Simulation summary

calcium lutetium carbide (CaLuC₄) [C2/m] / r2SCAN / D_calc: 5.21 g/cm^3 / atomisation energy per atom: 6.38 eV per atom / total density of states (TDOS) at EF: 0.15 per eV per atom
TlDyP2Se6 [P21] / HSE06 (remark: 4f levels left out) / computed smallest direct gap: 2.33 eV
magnesium thioaluminate [Pnma] / r2SCAN / static k value: 10
iridium silicide (IrSi₂) [Fm3̄m] / linear response in PBEsol / λe-ph: 0.71
Rb2Li2TiTe4 [P42/mcm] / r2SCAN+rVV10 / E_f: -1.1 eV per atom
NiGa intermetallic [P6/mmm] / anisotropic Eliashberg theory in PBEsol / anisotropic Eliashberg Tc: 0.0 K
cristobalite-type phosphorus oxynitride [I2₁2₁2₁] / HSE06 / computed smallest direct gap: 7.24 eV
potassium iodate [P2₁/m] / r2SCAN / mean atomic volume: 19 Å^3/atom [observed: KIO3 (P1): volume = 17.76 Å³/atom (diffraction)]